DFT results

compound & symmetry & system & measured & method & mean atomic volume [Å3/atom] \\
\hline
SrGaGeH & P3m1 & - & - & PBE & 19.6 \\
Pd & Fm-3m, cubic & ISPIN = 1 & Pd (Fm-3m): volume 14.75 Å³/atom (diffraction) & PBE & 15.3 \\